Simulation summary

Compound  Space group  Case  measured  Method  Remark  Result
TaWMoSe6  Cm  -  -  r²SCAN+D3(BJ)  -  average volume per atom 20.8 A^3/atom
ordered BaAl1.5Ga0.5O4  P3  -  -  SevenNet-0+D3(BJ) (machine-learned potential)  -  average volume per atom 15.4 A^3/atom
Mg4In2AsPN8  Pm  -  -  PET-OMat-S (machine-learned potential)  -  bulk modulus B0 133 GPa
LaCrAs2  R-3m  (11-20) surface, thickness t = 6.0 Å  -  PBEsol  -  vacuum work function 3.53 eV
Sc3Ni2Ga  P4/mmm  (1 1 0) surface, thickness t = 4.5 Å  -  BEEF-vdW  doubtful: it includes the strain energy of another functional's geometry  surface energy γ 1.27 J m⁻²
RhCoNi4Al6  Pmm2  -  -  r²SCAN+rVV10  -  N(E) within ~0.4 eV of EF 0.404 states/eV per atom; spin polarization near EF -7.76 %; largest atomic spin magnetic moment 1.089 μ_B
Ti5Pd  Cmmm  -  -  r2SCAN  -  cell length a 4.411 Å; lattice parameter b 13.83 Å; c-axis lattice parameter 3.239 Å
NiSn3  P63/m  -  -  BLYP  -  calculated band-gap energy 0.00 eV
Na3InSb2  P21/c  Sn_Sb (site 3 of 4), 1/16 substitution  -  r²SCANh  -  net spin magnetic moment per cell 1 μ_B; largest atomic spin magnetic moment 0.283 μ_B
SrCu2AsSb  P4/nmm  (1 0 0) surface, thickness t = 8.8 Å  -  HSE06  -  calculated band-gap energy 0.00 eV
ordered ZnSiAs1.5P0.5  C2  -  -  PET-OMAD-S (machine-learned potential)  -  average volume per atom 20.7 A^3/atom
BaPbSr2Hf2S8  Amm2  -  -  r²SCAN+SOC  doubtful: it includes the strain energy of another functional's geometry  ΔEf -1.86 eV per atom
MgCdZnS3  Imm2  (0 1 0) surface, thickness t = 7.9 Å  -  MS2  doubtful: it includes the strain energy of another functional's geometry  surface energy γ 0.51 J m⁻²
gamma-silicon nitride  -  Sb_Si (4-fold site), Sb doping level: 16.7%  undoped Si3N4 (cubic spinel, Fd-3m): band gap = 4.8 eV (powder, soft X-ray absorption and emission spectroscopy)  TASK  -  calculated largest spacing between adjacent energy levels near the Fermi level 2.734 eV; calculated E_gap (HOMO-LUMO) 0.000 eV
Nb4W2C5  C2  V substituting for W, 16.7% V  -  r2SCAN  -  N(E) within ~0.4 eV of EF 0.387 states/eV per atom
delafossite silver indium oxide  R-3m  Ir_In, 1/7 substitution  undoped AgInO2 (α, delafossite, R-3m): band gap = 1.92 eV  HISS  doubtful  calculated largest spacing between adjacent energy levels near the Fermi level 1.944 eV